First-principles data

Within r²SCAN, Cd$_{2}$SiGeN$_{4}$ [I-4] (3 + 3 superlattice) is found to have a m$_{h}$* (harmonic average over directions) of 1.048 m_e.
Within mTASK, RuPSe [P2$_{1}$/c] is found to have a m$_{h}$* (harmonic average over directions) of 0.548 m_e.
tetragonal ordered ZnTe0.25S0.25Se0.5 [I-4, No. 82] (1 + 1 superlattice) was studied in r²SCAN, where its m$_{h}$* (harmonic average over directions) equals 0.292 m_e.
AlKO$_{2}$ [P6$_{3}$/mmc] was studied in DFT-LDA, where its m$_{h}$* (harmonic average over directions) equals 1.964 m_e.
Within GGA-PBEsol, PtFr$_{2}$H$_{2}$ [I4/mmm] (remark: doubtful) is found to have a m$_{h}$* (harmonic average over directions) of 0.958 m_e.
trigonal ordered InAsTe0.5S0.5Se2 [P3m1, No. 156] (1 + 1 superlattice) was studied in r²SCAN+rVV10, where its m$_{h}$* (harmonic average over directions) equals 0.778 m_e.
PbFCl-type LaSeF [P4/nmm] was studied in r²SCAN, where its m$_{h}$* (harmonic average over directions) equals 0.501 m_e.
Within GGA-PBEsol, ScInN2 [Pmn21] (2 + 2 superlattice) is found to have a m$_{h}$* (harmonic average over directions) of 1.094 m_e, a polycrystalline shear modulus in the Voigt-Reuss-Hill approximation of 45.81 GPa, a polycrystalline Young's modulus (Hill) of 124.0 GPa, a Hill-averaged Poisson ratio of 0.353, a polycrystalline P-wave velocity of 6.202 km s⁻¹ and an aggregate shear-wave velocity V$_{S}$ of 2.952 km s⁻¹.
Sn$_{2}$ZnMgSb$_{4}$ [P222$_{1}$] (2 + 2 superlattice) was studied in r²SCAN, where its m$_{h}$* (harmonic average over directions) equals 0.086 m_e.
CuLiSrO$_{2}$ [Imma] (1 + 1 superlattice) was studied in HSE, where its m$_{h}$* (harmonic average over directions) equals 0.829 m_e.
Cd$_{2}$HgMgSe$_{4}$ [I-4] (1 + 1 superlattice) was studied in r²SCAN, where its m$_{h}$* (harmonic average over directions) equals 0.276 m_e.
rutile SnO$_{2}$ was studied in GGA-PBEsol, where its m$_{h}$* (harmonic average over directions) equals 1.390 m_e.
Within GGA-PBEsol, BeMgCa$_{2}$Sb$_{2}$H$_{2}$ [P3m1] (1 + 1 superlattice) is found to have a m$_{h}$* (harmonic average over directions) of 0.434 m_e, a polycrystalline shear modulus in the Voigt-Reuss-Hill approximation of 26.69 GPa, a polycrystalline Young's modulus (Hill) of 66.77 GPa, a C$_{11}$ of 97.46 GPa, a C$_{12}$ of 37.98 GPa and a C$_{13}$ of 25.48 GPa.
Sc$_{2}$LiNaS$_{4}$ [P3m1] (2 + 2 superlattice) was studied in AM05, where its m$_{h}$* (harmonic average over directions) equals 0.514 m_e.
CdI2-type PtO$_{2}$ was studied in LDA+U, where its m$_{h}$* (harmonic average over directions) equals 2.408 m_e.
MoCa$_{2}$SeO$_{8}$ [I-4] (1 + 1 superlattice) was studied in SG4 (remark: doubtful), where its m$_{h}$* (harmonic average over directions) equals 4.472 m_e.
CdMgS$_{2}$ [I-42d] was studied in PBEsol+D3, where its m$_{h}$* (harmonic average over directions) equals 0.663 m_e.
Within MS2, ZrTiGe2O8 [I-4m2] (1 + 1 superlattice) (remark: doubtful) is found to have a m$_{h}$* (harmonic average over directions) of 2.275 m_e.
Within GGA-PBEsol, wurtzite ZnS is found to have a m$_{h}$* (harmonic average over directions) of 0.438 m_e, a polycrystalline shear modulus in the Voigt-Reuss-Hill approximation of 33.78 GPa, a polycrystalline Young's modulus (Hill) of 88.63 GPa, a C$_{11}$ of 126.3 GPa, a C$_{12}$ of 59.83 GPa and a C$_{13}$ of 46.74 GPa. Measurements on ZnS (P63mc) find a hole mass of 1.4 m_e (along c, top), a shear modulus of 33.3 GPa (single crystal), a Young's modulus of 87.3 GPa (single crystal), a C11 of 124 GPa (wurtzite (2H), single crystal, 298 K), a C12 of 66.3 GPa and a C13 of 45 GPa (single crystal, ultrasonic).
Within GGA-PBEsol, CaSrNa$_{2}$Sb$_{2}$ [P-4m2] (1 + 1 superlattice) (remark: doubtful) is found to have a m$_{h}$* (harmonic average over directions) of 3.543 m_e.
GaAlSc$_{2}$N$_{4}$ [Pm] (1 + 1 superlattice) was studied in HSE (remark: doubtful), where its m$_{h}$* (harmonic average over directions) equals 1.244 m_e.
MgBaPH [P3m1] was studied in GGA-PBEsol, where its m$_{h}$* (harmonic average over directions) equals 0.457 m_e, its polycrystalline shear modulus in the Voigt-Reuss-Hill approximation equals 29.74 GPa, its polycrystalline Young's modulus (Hill) equals 72.61 GPa, its C$_{11}$ equals 111.6 GPa, its C$_{12}$ equals 46.91 GPa and its C$_{13}$ equals 26.72 GPa.
Cu$_{2}$C$_{2}$N$_{2}$SeS [P3m1] (1 + 1 superlattice) was studied in r²SCAN, where its m$_{h}$* (harmonic average over directions) equals 0.646 m_e.
YbNaSe$_{2}$ [P6$_{3}$/mmc] was studied in GGA-PBEsol, where its m$_{h}$* (harmonic average over directions) equals 0.412 m_e.
Within GGA-PBEsol, HfGeO$_{4}$ [I4$_{1}$/amd] is found to have a m$_{h}$* (harmonic average over directions) of 2.311 m_e.
Within GGA-PBEsol, Ga$_{2}$ZnSe$_{2}$S$_{2}$ [Cmm2] (1 + 1 superlattice) is found to have a m$_{h}$* (harmonic average over directions) of 0.570 m_e.
orthorhombic perovskite NbRbO$_{3}$ was studied in r²SCAN (remark: doubtful), where its m$_{h}$* (harmonic average over directions) equals 1.679 m_e.
CdCaSi$_{2}$O$_{6}$ [P4/mmm] (1 + 1 superlattice) was studied in GGA-PBEsol, where its m$_{h}$* (harmonic average over directions) equals 1.124 m_e, its polycrystalline shear modulus in the Voigt-Reuss-Hill approximation equals 134.6 GPa, its polycrystalline Young's modulus (Hill) equals 340.0 GPa, its Hill-averaged Poisson ratio equals 0.263, its polycrystalline P-wave velocity equals 8.693 km s⁻¹ and its aggregate shear-wave velocity V$_{S}$ equals 4.930 km s⁻¹.
cubic AlLaO$_{3}$ [Pm-3m] was studied in GGA-PBEsol (remark: doubtful), where its m$_{h}$* (harmonic average over directions) equals 0.883 m_e.
ScRbS$_{2}$ [R3m] was studied in HSE (remark: doubtful), where its m$_{h}$* (harmonic average over directions) equals 0.558 m_e.
Within DFT-LDA, AlVO4 [Fd-3m] is found to have a m$_{h}$* (harmonic average over directions) of 1.386 m_e.
Within GGA-PBEsol, CsKRbAu3As2 [R-3m] (2 + 2 superlattice) (remark: doubtful) is found to have a m$_{h}$* (harmonic average over directions) of 0.522 m_e.